First-principles data

- Zr4InC2 (space group Cmcm, orthorhombic): r2SCAN meta-GGA intraband plasma energy at the r2SCAN level 3.36 eV, r2SCAN square-wire resistivity ρ (w = 8 nm, T = 300 K) 35.1 uOhm cm, ρph(77 K) from Ziman's formula with r2SCAN 4.85 uOhm cm, Drude momentum relaxation time at T = 300 K calculated with r²SCAN 10.8 fs, temperature coefficient of the phonon-limited resistivity at 300 K in r2SCAN 0.404 % per K, ratio of the largest to the smallest principal resistivity calculated with r2SCAN 2.22
- HfSi2O6 (space group C2/c, monoclinic): r2SCAN meta-GGA mean sound velocity (Debye average) 3.95 km/s, maximum speed of sound in any direction 6.95 km/s, lowest elastic wave velocity along any direction 3.08 km/s, acoustic impedance Z (polycrystal) 30.1 MRayl, amorphous limit of the lattice thermal conductivity at 300 K from the Cahill model 1.16 W/mK
- AuPO4 (space group C2/c, monoclinic): r²SCAN+rVV10 volume per atom 13.5 A^3/atom
- CsNdZnTe3 (space group Cmcm): r²SCAN+rVV10 volume per atom 37.1 A^3/atom [expt.: volume 36.83 Å³/atom (153 K, diffraction)]